DFT results

- Al$_{3}$As$_{2}$Sb (#119): PET-OMAD-S (machine-learned potential) (remark: without LO-TO splitting) highest Γ-point phonon frequency 359 1/cm
- AlB2-type lutetium diboride: DFT-PBE (remark: without LO-TO splitting) highest Γ-point phonon frequency 669 1/cm
- rock-salt potassium chloride, under 8 GPa pressure: PET-OMAD-S (machine-learned potential) (remark: without LO-TO splitting) highest Γ-point phonon frequency 228 1/cm [expt.: KCl (Fm-3m) at ambient pressure: highest zone-centre phonon 145.4 cm⁻¹]
- rock-salt strontium sulphide, under 4 GPa pressure: DFT-PBEsol (remark: without LO-TO splitting) highest Γ-point phonon frequency 212 1/cm [expt.: SrS (Fm-3m) at ambient pressure: zone-centre TO phonon 185 cm⁻¹]
- Ga2AlP2N (I-4m2): DFT (LDA) (remark: without LO-TO splitting) highest Γ-point phonon frequency 531 1/cm
- B2 ScCu: DFT-PBEsol (remark: without LO-TO splitting) highest Γ-point phonon frequency 193 1/cm
- rock-salt yttrium antimonide (#225): PET-OMat-S (machine-learned potential) (remark: without LO-TO splitting) highest Γ-point phonon frequency 152 1/cm
- TaWMo$_{2}$ (#216): DFT-PBE (remark: without LO-TO splitting) highest Γ-point phonon frequency 227 1/cm